First-principles data

In experiments on TbPtGe2 (Immm), the volume is 19.27 Å³/atom (diffraction). orthorhombic TbPtGe₂ (Immm) was studied in r2SCAN, where its V/N equals 19.3 Å^3/atom.
Within r2SCAN+rVV10, orthorhombic RbAuPo (Pmma) is found to have a calculated spin-orbit-corrected direct band-gap energy of 0.81 eV.
Within r2SCAN shifted to the HSE06 gap, SrGeSeO6 (P312) is found to have a long-wavelength limit of the optical refractive index n_∞ of 1.80, a high-frequency dielectric constant ε_∞ of 3.25, a 589 nm refractive index of 1.83, an optical anisotropy Δn in the long-wavelength limit of 0.040, a Δn at 589 nm of 0.044 and an Abbe number V_d of 49.
Within r2SCAN, orthorhombic Mg₂MoGa₃ (Cmcm) is found to have a L* of 74, a redness (a*) of -2, a CIE 1976 b* coordinate of 1 and a C* value in CIELAB color space of 2.
K2MgB4N4H20 (I41/a) was studied in r2SCAN, where its single-crystal elastic constant C11 equals 21.7 GPa, its single-crystal elastic constant C12 equals 13.3 GPa, its single-crystal elastic constant C13 equals 8.2 GPa, its single-crystal elastic constant C33 equals 26.2 GPa, its single-crystal elastic constant C44 equals 4.9 GPa and its single-crystal elastic constant C66 equals 8.0 GPa.
Within r2SCAN, monoclinic RbFeH₄ (C2/m) is found to have a calculated lowest direct bandgap of 0.43 eV.
Within r2SCAN, tetragonal Hf₂ZrPt₂ (P4/mbm) is found to have an average QTAIM atomic volume of Hf of 14.2 Å^3, an average QTAIM atomic volume of Zr of 18.3 Å^3 and an average QTAIM atomic volume of Pt of 25.5 Å^3.
Within r2SCAN+U+rVV10, alpha-FeC₂O₄·2H₂O is found to have a net magnetic moment μ of 0.00 μB per atom.
orthorhombic Sc₆Ru₅Cu (Immm) was studied in r2SCAN, where its V_zz at the Cu nucleus equals 1.06 ×10²¹ V/m², its quadrupole asymmetry parameter for copper equals 0.13, its absolute value of eQV_zz/h at the copper nucleus equals 5.64 MHz and its highest-frequency Cu NQR line equals 2.83 MHz.
tetragonal ScMg₂Rh₅P₂ (P4/mbm) was studied in r2SCAN, where its ΔE_f equals -0.80 eV/atom.
hexagonal CaAs (P-62m) was studied in HSE06, where its calculated energy band gap equals 0.39 eV.
Within r2SCAN, tetragonal Fe₂NiPt (I4/mmm) is found to have a bandgap calculated with spin–orbit coupling (SOC) of 0.00 eV.